DFT results

At the AM05 level, bixbyite Dy2O3 shows a volume of 14.7 Å³/atom. Measurements on it find a volume of 15.01 Å³/atom (diffraction).

At the PBEsol, at 300 K with vibrations, on the crystal relaxed again in that level, Ni2SiO4 (Fd-3m) shows a volume of 9.3 Å³/atom. As measured, it has a volume of 9.30 Å³/atom (296 K, diffraction).

According to rVV10, Sn2P2Se6 (P21/c) has a volume of 26.7 Å³/atom. When Sn2P2Se6 (P21/c) is measured, the volume is 25.23 Å³/atom (diffraction).

According to LAK, α-MnSO4 has a volume of 12.2 Å³/atom. As measured, it has a volume of 12.09 Å³/atom (diffraction).

According to revPBE+D3, rhombohedral Sm has a volume of 32.1 Å³/atom. Measurements on it find a volume of 33.12 Å³/atom (diffraction).

At the DFT (PBEsol) level, TaCl3 (C2/m) shows a volume of 24.4 Å³/atom. When TaCl3 (Fd-3m) is measured, the volume is 41.17 Å³/atom (diffraction).

At the DFT (PBE) level, AgCs2F4 (Cmce) shows a volume of 22.7 Å³/atom. In experiments on AgCs2F4 (I4/mmm), the volume is 21.27 Å³/atom (diffraction).

At the BEEF-vdW level, CaC2-type LaC2 shows a volume of 17.3 Å³/atom. Experimentally, it has a volume of 16.95 Å³/atom (diffraction).

At the DFT (PBE) level, CuYb2BaO5 (Pnma) shows a volume of 13.7 Å³/atom. When it is measured, the volume is 13.28 Å³/atom (diffraction).

At the r2SCAN meta-GGA level, K3SmAs2S8 (C2/c) shows a volume of 28.1 Å³/atom. When it is measured, the volume is 27.49 Å³/atom (220 K, diffraction).

At the HSEsol level, Nb5Ge3 (I4/mcm) shows a volume of 16.1 Å³/atom.

According to DFT (PBEsol), C15 Co2Nb (Fd-3m) has a volume of 12.2 Å³/atom. In the lab, it shows a volume of 12.95 Å³/atom (diffraction).

At the rVV10 level, tetragonal zircon VBiO4 (I41/amd) shows a volume of 14.8 Å³/atom. Experiment gives it a volume of 14.63 Å³/atom (diffraction).

According to MACE-MPA-0 (a learned potential that was trained on PBE), at its own relaxed structure and not DFT's, TiB (Pnma) has a volume of 10.5 Å³/atom. When it is measured, the volume is 10.67 Å³/atom (diffraction).

According to r2SCAN+D3, TbN (Fm-3m) has a volume of 14.8 Å³/atom. Experiment gives TbN (Fm-3m) a volume of 15.01 Å³/atom (diffraction).

According to revPBE+D3, Fe3Y (R-3m) has a volume of 14.5 Å³/atom.

At the optB86b-vdW level, Zr5Pb3 (P63/mcm) shows a volume of 23.3 Å³/atom. Measurements on Zr5Pb3 (P63/mcm) find a volume of 23.04 Å³/atom (diffraction).

According to r2SCAN+D3, Sr2CuO2Br2 (I4/mmm) has a volume of 19.5 Å³/atom. Measurements on Sr2CuO2Br2 (I4/mmm) find a volume of 19.50 Å³/atom (diffraction).

At the HSEsol level, AuEuSb (P63/mmc) shows a volume of 26.4 Å³/atom. Experiment gives it a volume of 26.70 Å³/atom (diffraction).

According to rev-vdW-DF2, perovskite CuKF3 (I4/mcm) has a volume of 13.4 Å³/atom. Experimentally, it has a volume of 13.49 Å³/atom (diffraction).

At the B3LYP level, CdGdCsSe3 (Cmcm) shows a volume of 35.0 Å³/atom. As measured, CdGdCsSe3 (Cmcm) has a volume of 31.48 Å³/atom (153 K, diffraction).

At the rVV10 level, Ti2GeC MAX phase (P63/mmc) shows a volume of 13.7 Å³/atom.

At the HSE06 hybrid DFT level, perovskite KZnF3 (Pm-3m) shows a volume of 13.6 Å³/atom. Experiment gives KZnF3 (Pm-3m) a volume of 13.29 Å³/atom (diffraction).

At the revTPSS level, NbCsB2O6 (Pmn21) shows a volume of 15.1 Å³/atom. As measured, it has a volume of 14.58 Å³/atom (diffraction).